DFT results

r²SCAN predicts that HfCa2Se4 [#139] has a ΔE_f of -1.69 eV per atom. MS1 predicts that FeRbF6 [#148] has a ΔE_f of -2.15 eV per atom. vdW-DF3-opt1 predicts that WScN3 [#161] has a ΔE_f of -1.20 eV per atom. PET-OMat-S (machine-learned potential) predicts that Sn2Pb3MgTe6 [#156] (remark: without LO-TO splitting) has a highest optical phonon frequency at Γ of 200 cm^-1. PBEsol+D3 gives C20H10N2 [#2] (at 1.5 GPa) a hole effective mass (harmonic mean over directions) of 2.215 m_0. HSE06 predicts that CdHgMg2Te4 [#156] has an a of 4.610 angstrom, a c of 15.02 angstrom, a mass density of 5.240 g/cm^3 and an average distance from each atom to its closest neighbor of 2.812 angstrom. MACE-MPA-0 (machine-learned potential) gives CrCo5 [P4/mmm] a second-order elastic constant C44 of 141.9 GPa, a VRH Poisson's ratio of 0.292, an isotropic aggregate V_P of 6.260 km/s, an isotropic aggregate V_S of 3.395 km/s and an elastic Debye temperature θ_D of 509.8 K. r²SCAN gives BaSiO3 [P212121] (-2.4% biaxial strain in the (001) plane) an a of 4.477 angstrom, a b lattice parameter of 5.483 angstrom, a c of 12.76 angstrom, a mass density of 4.525 g/cm^3, an average distance from each atom to its closest neighbor of 1.813 angstrom and a shortest bond length from Ba to its first coordination sphere of 2.603 angstrom. When BaSiO3 (P212121) is measured, a = 4.58, b = 5.611, c = 12.431 Å (XRD, on the paper's own axes). When unstrained BaSiO3 (P212121) is measured, the density is 4.4 g/cm³ (given as specific gravity). EAM (force field) predicts that CsCl-type AlPd (-0.8% biaxial strain in the (001) plane) has a ΔE vs. the undeformed cell of -1.160 meV atom⁻¹ and a mean in-plane normal stress in the tension-positive convention of 1.308 GPa. r²SCAN predicts that ReRb2CsO4 [#121] has an energy difference ΔE with respect to the I-4 ordered configuration of -9.487 meV atom⁻¹. PBEsol predicts that CsCl-type cesium bromide (-0.8% biaxial strain in the (110) plane) has a CBM effective mass of 0.29 m_0. PBEsol gives copper indium telluride [#31] (+3% biaxial strain in the (001) plane) a mean atomic volume of 30.2 Å^3/atom. Experiment gives unstrained CuInTe2 (I-42d) a volume of 29.33 Å³/atom (diffraction).